Simulation summary

r²SCAN predicts that the (0001) surface of PbAl2S3 [P-3m1] has a surface energy of 0.03 J m⁻². GGA-PBEsol predicts that V3Re4N5(0001) [#187] has a surface energy of 1.46 J m⁻². r²SCAN gives LaAg13Al12O26 [#2] a formation energy from the elements of -2.15 eV per atom. r²SCAN predicts that Zr20Sb12N3Te [#12] (nonmagnetic calculation) has a volumetric mass density of 7.69 g/cc, a cohesion energy of 5.47 eV per atom and a density of states at the Fermi energy of 0.497 per eV per atom. r²SCAN predicts that Ba3SnS5 [P4/ncc] has a volumetric mass density of 4.36 g/cc, an energy relative to competing phases of 23 meV atom⁻¹ and a cohesion energy of 4.51 eV per atom. HSE predicts that orthorhombic perovskite BaHfS3 has a calculated bandgap of 2.04 eV. G₀W₀@r²SCAN, with the vacuum from r²SCAN gives LiTm2PS2(0001) [#164] (against: TiO2) (remark: 4f levels left out) a quasiparticle ionisation energy (IE) from G_0W_0 of 4.62 eV and an EA (G0W0) of 3.00 eV. HSE predicts that RaCl2 [#62] has a calculated bandgap of 6.39 eV. r²SCAN+D4 gives Hf2N3H2 [C2/m] a volumetric mass density of 9.71 g/cc, an energy relative to competing phases of 156 meV atom⁻¹ and a density of states at the Fermi energy of 0.13 per eV per atom. a learned potential, on a structure that the potential relaxed and DFT didn't predicts that Zn9Si [#187] has a V_MLIP (MLIP-relaxed geometry, not DFT-relaxed) of 14.89 Å³ per atom, a MLFF formation energy E_form of the MLFF-optimised structure without DFT re-optimisation of 0.080 eV per atom and a machine-learned force field energy above the hull of competing phases (MLFF-optimised geometry, not optimised by DFT) of 80 meV atom⁻¹. HSE06 with spin-orbit coupling where it matters, averaged at 300 K, over all directions gives Be4ZrN4 [#125] a HSE06 mean hole effective mass mh* of 0.49 m_e. r²SCAN predicts that Ru5ZnAl6 [#71] has a cell volume per atom of 13.4 Å³ per atom. r²SCAN+U predicts that Sr3CrO5 [#129] has a largest atomic magnetic moment of 1.52 μ_B, a saturation magnetic polarisation Js of 0.00 T and an energy of the lowest non-ferromagnetic order relative to the ferromagnetic state of -0.7 meV per magnetic atom. GGA-PBEsol gives CuRh2Te4 [C2/m] a bulk modulus of 84 GPa. In experiments on Ni(NO3)2 (Pa-3), the volume is 10.85 Å³/atom (diffraction). r²SCAN+U+rVV10 predicts that Ni(NO3)2 [R-3] has a cell volume per atom of 10.7 Å³ per atom. r²SCAN, against HSE06's band edges gives Cu replacing Zn in ZnAlAsS [#31] a copper acceptor binding energy relative to the top of the valence band of 0.62 eV and a depth of the deepest CTL from the closest band edge of 0.62 eV. GGA-PBEsol predicts that Hf3N4 [#2] has an elastic shear modulus of 128 GPa and a Young modulus of 314 GPa. GGA-PBEsol predicts that Zr3TaN4 [#123] has a cell volume per atom of 11.4 Å³ per atom. HSE predicts that Ba2Y2(CN2)5 [C2/m] has a calculated bandgap of 3.37 eV. r²SCAN gives CsBa7Hf8N16 [#38] a formation energy from the elements of -1.48 eV per atom. r²SCAN+D4 gives Al4SbSiTe3 [#12] a cell volume per atom of 29.8 Å³ per atom. r²SCAN gives Ti6Cu8O3(0001) [#147] a surface energy of 1.36 J m⁻². r²SCAN+rVV10 gives NiIrGa2 [#225] a cell volume per atom of 13.0 Å³ per atom. HSE predicts that Mg2SI2 [#164] has a calculated bandgap of 3.34 eV.